Calculations on Zn2SrP2 (space group I4/mmm) with SevenNet-0 (machine-learned potential) yield a Voigt–Reuss–Hill shear modulus of 9.84 GPa, a Young's modulus (Voigt–Reuss–Hill average) of 27.73 GPa, a C11 of 100.9 GPa, a C12 of 36.75 GPa, a C13 of 32.48 GPa and a C33 of 64.72 GPa. Calculations on ordered ZnS0.25Te0.25Se0.5 (space group Pm) with Stillinger-Weber (force field) yield a Voigt–Reuss–Hill shear modulus of 34.30 GPa, a Young's modulus (Voigt–Reuss–Hill average) of 90.08 GPa, a highest Γ-point phonon frequency of the simulation cell of 425.2 1/cm, a mixing enthalpy with respect to R3m Zn4STe3 and R3m Zn4SSe3 of 12.24 meV per atom, a ν_H of 0.313 and a longitudinal sound velocity v_l (polycrystalline) of 4.975 km s⁻¹. Calculations on ordered Cd0.5Hg0.5Sn0.5Si0.5P2 (space group Ama2) with PET-MAD-S 1.6 (machine-learned potential) yield a Voigt–Reuss–Hill shear modulus of 31.34 GPa, a Young's modulus (Voigt–Reuss–Hill average) of 81.40 GPa, a highest Γ-point phonon frequency of the simulation cell of 499.7 1/cm, a mixing enthalpy with respect to Ama2 Hg2SnSiP4 and Ama2 Cd2SnSiP4 of -2.423 meV per atom, a ν_H of 0.299 and a longitudinal sound velocity v_l (polycrystalline) of 4.587 km s⁻¹. Calculations on PtTiS3Te (space group Cm) with r²SCAN+D3(BJ) yield a Voigt–Reuss–Hill shear modulus of 25.10 GPa, a Young's modulus (Voigt–Reuss–Hill average) of 62.22 GPa and a ν_H of 0.239. With EAM (force field), we obtain for Cu2Ag3Co (space group C2/m) a Voigt–Reuss–Hill shear modulus of 36.69 GPa, a Young's modulus (Voigt–Reuss–Hill average) of 100.1 GPa, a ν_H of 0.364, a longitudinal sound velocity v_l (polycrystalline) of 4.225 km s⁻¹, a polycrystalline shear wave velocity of 1.955 km s⁻¹ and an elastic-constant Debye temperature T_D of 267.7 K. With EAM (force field), we obtain for Fe2Ni (space group Pnma) (remark: doubtful: it relaxed to a cell whose proportions differ from the given one's by over 8%) a Voigt–Reuss–Hill shear modulus of 103.4 GPa, a Young's modulus (Voigt–Reuss–Hill average) of 267.0 GPa, a ν_H of 0.291, a longitudinal sound velocity v_l (polycrystalline) of 6.398 km s⁻¹, a polycrystalline shear wave velocity of 3.474 km s⁻¹ and an elastic-constant Debye temperature T_D of 518.8 K. In the lab, Fe2Ni (alloy, Fm-3m) shows a Debye temperature of 372.7 K (from elastic constants, from ultrasonic elastic constants at 298 K). With rev-vdW-DF2, we obtain for HfZrH4S4 (space group C2/m) a Voigt–Reuss–Hill shear modulus of 11.76 GPa, a Young's modulus (Voigt–Reuss–Hill average) of 28.52 GPa, a highest Γ-point phonon frequency of the simulation cell of 4312 1/cm and a ν_H of 0.212. Calculations on SnCdPb2Se4 (space group R3m) with PBEsol yield a Voigt–Reuss–Hill shear modulus of 23.88 GPa, a Young's modulus (Voigt–Reuss–Hill average) of 63.03 GPa, a C11 of 88.49 GPa, a C12 of 42.35 GPa, a C13 of 45.73 GPa and a C33 of 79.62 GPa. Calculations on Ni4Co (space group I4/m) with MEAM (force field) yield a Voigt–Reuss–Hill shear modulus of 92.54 GPa, a Young's modulus (Voigt–Reuss–Hill average) of 239.6 GPa, a C11 of 296.9 GPa, a C12 of 131.6 GPa, a C13 of 155.0 GPa and a C33 of 269.9 GPa. Calculations on Mo3GeSi5 (space group Imm2) with PET-OMAD-S (machine-learned potential) yield a Voigt–Reuss–Hill shear modulus of 152.8 GPa, a Young's modulus (Voigt–Reuss–Hill average) of 363.9 GPa, a ν_H of 0.191, a longitudinal sound velocity v_l (polycrystalline) of 7.650 km s⁻¹, a polycrystalline shear wave velocity of 4.729 km s⁻¹ and an elastic-constant Debye temperature T_D of 651.7 K. Calculations on AlScY2O6 (space group P2_1/c) with MACE-MPA-0 (machine-learned potential) yield a Voigt–Reuss–Hill shear modulus of 95.23 GPa, a Young's modulus (Voigt–Reuss–Hill average) of 242.8 GPa, a ν_H of 0.275, a longitudinal sound velocity v_l (polycrystalline) of 7.843 km s⁻¹, a polycrystalline shear wave velocity of 4.371 km s⁻¹ and an elastic-constant Debye temperature T_D of 641.6 K. Calculations on Al3Ni2Rh (space group P4/mmm) with MACE-MPA-0 (machine-learned potential) yield a Voigt–Reuss–Hill shear modulus of 81.98 GPa, a Young's modulus (Voigt–Reuss–Hill average) of 213.6 GPa, a C11 of 248.7 GPa, a C12 of 147.8 GPa, a C13 of 144.2 GPa and a C33 of 254.1 GPa. Calculations on Mg3CaC6 (space group Pm) with Hartree-Fock yield a Voigt–Reuss–Hill shear modulus of 39.82 GPa, a Young's modulus (Voigt–Reuss–Hill average) of 102.9 GPa, a highest Γ-point phonon frequency of the simulation cell of 1783 1/cm, a mixing enthalpy with respect to Pnnm Mg2C3 and Pnnm Ca2C3 of 36.08 meV per atom, a ν_H of 0.292 and a longitudinal sound velocity v_l (polycrystalline) of 7.949 km s⁻¹. Calculations on ordered Sr0.5Ca0.5ZnSn (space group P3m1) with PET-OMAD-S (machine-learned potential) yield a Voigt–Reuss–Hill shear modulus of 32.45 GPa, a Young's modulus (Voigt–Reuss–Hill average) of 78.66 GPa, a C11 of 103.0 GPa, a C12 of 33.65 GPa, a C13 of 30.08 GPa and a C33 of 47.37 GPa. With MACE-MPA-0 (machine-learned potential), we obtain for Ta2RuPdSn2 (space group I-42d) a Voigt–Reuss–Hill shear modulus of 49.79 GPa, a Young's modulus (Voigt–Reuss–Hill average) of 136.6 GPa, a C11 of 242.4 GPa, a C12 of 146.5 GPa, a C13 of 145.7 GPa and a C33 of 242.6 GPa. With PET-OMat-S (machine-learned potential), we obtain for AgPt4 (space group C2/m) a Voigt–Reuss–Hill shear modulus of 48.09 GPa, a Young's modulus (Voigt–Reuss–Hill average) of 133.9 GPa, a ν_H of 0.392, a longitudinal sound velocity v_l (polycrystalline) of 3.819 km s⁻¹, a polycrystalline shear wave velocity of 1.610 km s⁻¹ and an elastic-constant Debye temperature T_D of 215.5 K. Calculations on CoV7 (space group I4/mmm) with MEAM (force field) yield a Voigt–Reuss–Hill shear modulus of 54.03 GPa, a Young's modulus (Voigt–Reuss–Hill average) of 145.6 GPa, a C11 of 226.2 GPa, a C12 of 128.0 GPa, a C13 of 122.2 GPa and a C33 of 233.4 GPa. With SevenNet-l3i5 (machine-learned potential), we obtain for NbTaTi3 (space group C2/m) a Voigt–Reuss–Hill shear modulus of 10.90 GPa, a Young's modulus (Voigt–Reuss–Hill average) of 31.81 GPa, a ν_H of 0.459, a longitudinal sound velocity v_l (polycrystalline) of 4.274 km s⁻¹, a polycrystalline shear wave velocity of 1.175 km s⁻¹ and an elastic-constant Debye temperature T_D of 153.6 K. With r²SCAN, we obtain for Ga2ZnS2TeSe (space group P1) a Voigt–Reuss–Hill shear modulus of 27.32 GPa, a Young's modulus (Voigt–Reuss–Hill average) of 68.36 GPa, a highest Γ-point phonon frequency of the simulation cell of 343.4 1/cm, a mixing enthalpy with respect to P1 ZnGa2S2Te2 and P1 ZnGa2S2Se2 of 4.948 meV per atom, a ν_H of 0.251 and a longitudinal sound velocity v_l (polycrystalline) of 4.197 km s⁻¹. Calculations on VTi3CN3 (space group R3m) with PET-OMAD-S (machine-learned potential) yield a Voigt–Reuss–Hill shear modulus of 164.0 GPa, a Young's modulus (Voigt–Reuss–Hill average) of 410.9 GPa, a C11 of 489.5 GPa, a C12 of 155.9 GPa, a C13 of 187.8 GPa and a C33 of 454.0 GPa. With PBEsol, we obtain for Cd3LiKO4 (space group Cm) a Voigt–Reuss–Hill shear modulus of 26.18 GPa, a Young's modulus (Voigt–Reuss–Hill average) of 70.11 GPa and a ν_H of 0.339. Calculations on Pd2AuCu2 (space group Cmcm) with EAM (force field) (remark: doubtful: it relaxed to a cell whose proportions differ from the given one's by over 8%) yield a Voigt–Reuss–Hill shear modulus of 39.63 GPa, a Young's modulus (Voigt–Reuss–Hill average) of 109.3 GPa, a highest Γ-point phonon frequency of the simulation cell of 219.1 1/cm, a mixing enthalpy with respect to I4/mmm Au3Cu2 and I4/mmm Pd3Cu2 of -3.515 meV per atom, a ν_H of 0.379 and a longitudinal sound velocity v_l (polycrystalline) of 4.013 km s⁻¹. With PET-MAD-S 1.6+D3(BJ) (machine-learned potential), we obtain for At2Br5Cl (space group Cm) a Voigt–Reuss–Hill shear modulus of 5.28 GPa, a Young's modulus (Voigt–Reuss–Hill average) of 13.84 GPa, a highest Γ-point phonon frequency of the simulation cell of 267.9 1/cm, a mixing enthalpy with respect to Cmc21 AtCl3 and Cmc21 AtBr3 of -2.651 meV per atom and a ν_H of 0.309. Calculations on PtTiO4 (space group I4_1md) with MACE-MPA-0+D3(BJ) (machine-learned potential) yield a Voigt–Reuss–Hill shear modulus of 60.54 GPa, a Young's modulus (Voigt–Reuss–Hill average) of 166.5 GPa, a C11 of 397.4 GPa, a C12 of 59.19 GPa, a C13 of 177.9 GPa and a C33 of 392.4 GPa.